Computed values

rutile (TiO<sub>2</sub>), (001) surface, t<sub>film</sub> = 7.3 Å
functional: PBEsol
ionization potential: 5.7 eV
measured: ionisation energy 7.57 eV (single crystal, (001) face, UPS work function plus XPS valence-band edge)

SnGe (space group F-43m), (110) surface, 11.0 Å film, hydrogen-capped
functional: PBE
ionization potential: 4.5 eV